Calculated properties

Formula, Symmetry, Case, Theory, Volume [Å³ per atom], expt.
MgCdZn₂Se₃S, No. 8, -, CAM-B3LYP, 24.4, -
Zn₂AuCu, No. 123, -, r²SCAN+D3(BJ), 13.8, Zn2AuCu (Fm-3m): volume = 14.26 Å³/atom (diffraction)
Ba₂CoAgC, No. 123, -, MACE-MPA-0 (machine-learned potential), 25.6, -
Li₂MgGeTe₄, No. 82, +2% equibiaxial strain in (001), r²SCAN, 31.9, -